First-principles data

DFT-PBE run on matlockite-type BaFBr (P4/nmm, tetragonal), [110] axis strained uniaxially by +2.4% finished: calculated band gap = 4.9 eV; vs measured: unstrained BaFBr (P4/nmm): optical gap = 7.6 eV (excitation spectrum threshold)
DFT-HSE06 run on PbSbAsO6 (P312), +2.4% biaxial strain in the (0001) plane, other dimensions held finished: calculated band gap = 2.8 eV